Simulation summary

Formula  Functional  Volume per atom [Å^3/atom]  measured
fluorite-type MgF$_2$  r2SCAN  9.8  MgF2 (P42/mnm): volume = 10.88 Å³/atom (diffraction)